We ran DFT-r2SCAN on Zn5Ir6Al (Immm) (-2% uniaxial strain along [100]) and found that its a is 4.155 Å, its cell length b is 6.081 Å, its unit-cell edge length c is 12.73 Å, its mass density is 15.56 g/cc, its mean nearest-neighbor separation is 2.570 Å and its minimum distance from Ir to its nearest neighbors is 2.560 Å.
We ran SevenNet-0 (machine-learned potential) on HfZnO$_{3}$ (#161) and found that its lowest zone-centre optic mode frequency (negative when imaginary) is 77.61 cm^-1.
We ran DFT-PBEsol on GaFe$_{2}$Ti (#225) ((001) biaxial strain, ε$_{∥}$ = +1.5%, ε$_{⊥}$ = 0) (remark: doubtful: the cells may differ in a second way, such as a distortion that only some of them made, so their differences needn't come from the stated change) and found that its DOS within ~0.2 eV of E$_{F}$ is 0.862 states/eV per atom.
We ran r²SCANh on BaCu3InS4 (Ama2) and found that its calculated E$_{g}$^dir is 1.947 eV and its median optical transition energy is 6.154 eV. Experiment gives it a band gap of 2.02 eV (UV-vis diffuse reflectance).
When ZnAgSc$_{2}$ (#63) is calculated with DFT-PBEsol, the calculated band gap is 0.00 eV.
When AuCu (Pm-3m) (+2.4% biaxial strain in the (001) plane) is calculated with CHGNet 0.3.0 (machine-learned potential), the atomic volume is 14.9 Å^3/atom. As measured, unstrained AuCu (P4/mmm) has a volume of 14.39 Å³/atom (diffraction).
When C$_{12}$H$_{4}$F$_{4}$Br$_{2}$O$_{2}$ (#2) is calculated with r²SCAN+D4 (remark: doubtful: it includes the strain energy of another functional's geometry), the heat of formation is -0.42 eV atom⁻¹.
We ran r²SCAN+D3(BJ)-ATM on CO$_{2}$ (carbon dioxide) (#136) (initially P42/mnm) and found that its calculated band gap is 7.29 eV.
When Mn16SnGe (C2/m) is calculated with TM (remark: doubtful: the average over energy may be far from the value at the Fermi level itself, and can even change the other way), the DOS within ~0.4 eV of E$_{F}$ is 1.166 states/eV per atom.
We ran DFT-r2SCAN on ordered Ti$_{2}$NiSi$_{1.5}$Ge$_{0.5}$ (#38) (keeping the Ti$_{4}$Pd$_{2}$Si$_{3}$Ge lattice) and found that its mean nearest-neighbor separation is 2.460 Å and its mean bond length between the Ni site and its 4 nearest neighbours is 2.446 Å.
We ran HISS+SOC on PbHg4SeTe4 (Imm2) and found that its calculated E$_{g}$^dir is 1.142 eV.
We ran r²SCANh on MgPbS$_{2}$ (#122) and found that its calculated band gap is 1.87 eV.